Benchmark for C22H8F8I4 (P-1)

Volume. Calculations give 13.77 Å³/atom with r²SCAN+rVV10. In the lab it is 14.97 Å³/atom (296 K, diffraction).